Simulation summary

revPBE gives orthorhombic EuMnO3 a unit-cell edge length a of 5.514 Å, a unit cell dimension b of 7.745 Å and a c of 5.461 Å. As measured, EuMnO3 (Pnma) has a = 5.866, b = 7.448, c = 5.34 Å (diffraction, on the paper's own axes).

r²SCAN0 predicts that KPb2Cl5 (P21/c) (remark: it relaxed far from the starting structure) has a mean atomic volume of 27.7 A^3/atom. Measurements on it find a volume of 27.44 Å³/atom (diffraction).

PBE predicts that ThO2 (Fm-3m) has a bulk modulus B0 of 188 GPa. In experiments on it, the bulk modulus is 193 GPa (fluorite).

OFR2 predicts that CsCl-type HoRh has a unit-cell edge length a of 3.365 Å. As measured, it has a = 3.387 Å (CsCl type).

MS2 predicts that zircon-type ScPO4 (I4_1/amd) has a mean atomic volume of 10.5 A^3/atom. Experimentally, it has a volume of 10.50 Å³/atom (diffraction).

AFQMC predicts that NaMgF3 (Pnma) (single point on the r2SCAN geometry) (remark: in a supercell of 20 atoms, carried to the infinite crystal by the RPA) has a mean atomic volume of 11.2 A^3/atom. In experiments on it, the volume is 11.15 Å³/atom (50 K, diffraction).

evGW0 gives Na2In2GeS6 (Cc) (structure from r2SCAN with the rVV10 vdW correction) a calculated electronic band gap of 4.31 eV. Measurements on it find a band gap of 3.17 eV (powder, 298 K, UV-vis diffuse reflectance).

r²SCAN0 predicts that KY(TeO3)2 (Pnma) (on the r2SCAN structure) has a calculated electronic band gap of 5.19 eV.

BEEF-vdW gives L12 PdAu3 (Pm-3m) an E_f of -0.08 eV atom⁻¹. In the lab, PdAu3 (alloy, Fm-3m) shows a formation enthalpy of -32 kJ/mol (298 K, direct reaction calorimetry).

revPBE+D3 predicts that rock-salt RbF (Fm-3m) (remark: of the electrons alone, at long wavelengths) has a RI of 1.43 and a refractive index anisotropy (Δn) of 0.000. Experimentally, RbF (Fm-3m) has a refractive index of 1.398 (at 589.3 nm, immersion method).

BEEF-vdW gives filled skutterudite LaRu4Sb12 a unit-cell edge length a of 9.452 Å. In the lab, LaRu4Sb12 (Im-3) shows a = 9.273 Å.

rev-vdW-DF2 gives PbAlO(BO3) (Pnma) a shear modulus of a randomly oriented polycrystal of 49.5 GPa, an isotropic modulus of elasticity E of 124 GPa, an orientation-averaged Poisson's ratio of 0.252, a second-order elastic constant C11 of 84.5 GPa, a second-order elastic constant C12 of 34.7 GPa and a second-order elastic constant C13 of 86.3 GPa.

LDA gives YSi2 (P6/mmm) an E_f of -0.63 eV atom⁻¹.

vdW-DF3-opt2 gives Heusler Ni2TiIn a unit-cell edge length a of 6.076 Å. Measurements on Ni2TiIn (Fm-3m) find a = 6.099 Å (Cu2MnAl type).

PBEsol gives CaZnOS (P63mc) a mean atomic volume of 16.9 A^3/atom.

HSEsol gives Pd2Al (Pnma) a mean atomic volume of 14.0 A^3/atom.

r²SCAN predicts that rhombohedral As (remark: it relaxed far from the starting structure) has a unit-cell edge length a of 3.588 Å and a c of 15.311 Å. In experiments on it, a = 3.76, c = 10.548 Å (trigonal).

B3LYP gives EuB6 (Pm-3m) an E_f of -0.52 eV atom⁻¹.

PBE+D3 gives LiV3O8 (P2_1/m) an E_f of -2.30 eV atom⁻¹.

PBEsol gives inverse spinel CuFe2O4 (Imma) a μ_spin(Cu) of 0.42 Bohr magnetons and a μ_spin(Fe) of 3.30 Bohr magnetons.

r²SCAN0 predicts that Cs2HfF6 (P-3m1) (remark: without LO-TO splitting) has an ω_max(Γ) of 595 cm⁻¹.

HSE06 gives D022 NbAl3 (I4/mmm) a unit-cell edge length a of 3.828 Å and a c of 8.584 Å. Experiment gives NbAl3 (I4/mmm) a = 3.841, c = 8.641 Å.

HSE06+D3 gives CsCdAuS2 (Cmme) an E_f of -0.82 eV atom⁻¹.

rVV10 predicts that CoPdO2 delafossite has a unit-cell edge length a of 2.881 Å and a c of 17.992 Å. In experiments on it, a = 2.83, c = 17.73 Å (3R delafossite, 300 K).